| Crystal | Space group | System | Theory | Remark | Result | observed |
|---|---|---|---|---|---|---|
| hexagonal HfWN2 | P-6m2, no. 187 | - | PBE | - | density of states within about 0.2 eV of the Fermi energy 0.291 states/eV per atom; average vF 2.696 10⁵ m/s | - |
| rhombohedral K4HgAs2 | R-3m, no. 166 | - | PBEsol | - | calculated direct band gap 0.815 eV | - |
| rhombohedral Al5Ga2N7 | R3m, no. 160 | - | PET-OMat-S (machine-learned potential) | - | ΔEf -1.18 eV per atom | - |
| ZrSn3S8 | - | sheet, -0.75% uniaxial strain in its plane, at right angles to a shortest lattice vector | r2SCAN | - | electron affinity (EA) 5.86 eV | - |
| orthorhombic In3GaP4 | Pmm2, no. 25 | in the unit cell of In3GaAs4 | PBEsol | - | compression modulus 39 GPa | - |
| 4H-SiC | - | uniaxial strain ε = -3% along [0001] | PBE | - | calculated direct band gap 3.329 eV | unstrained SiC (3C, F-43m): smallest direct gap 5.8 eV (X5v-X1c critical point transition, assigned with band calculation, reflectivity) |
| 4H-BaMnO3 | - | - | LDA+U | not the ground state | largest single-site spin moment (m_max) 2.867 μB | BaMnO3 (P63cm): ordered moment 1.31 μB (for Mn, at 1.7 K, by neutron diffraction, on a powder) |
| orthorhombic TiW | Cmmm, no. 65 | - | revPBE | - | calculated band-gap energy 0.00 eV | - |
| cubic Li6CaCl8 | Fm-3m, no. 225 | - | PBEsol | - | mean atomic volume 18.5 A^3/atom | - |
| tetragonal MgZnO2 | P-4m2, no. 115 | - | PBE | - | me* 0.26 m_e | - |
| trigonal WMoN2 | P-3m1, no. 164 | (0001) plane strained biaxially by +2% | PBE | - | density of states within about 0.2 eV of the Fermi energy 0.461 states/eV per atom; average vF 6.929 10⁵ m/s; average of the two in-plane principal stresses (tension taken as positive) 12.07 GPa | - |
| tetragonal ScAu2 | I4/mmm, no. 139 | - | MACE-MPA-0 (machine-learned potential) | - | mean atomic volume 18.8 A^3/atom | - |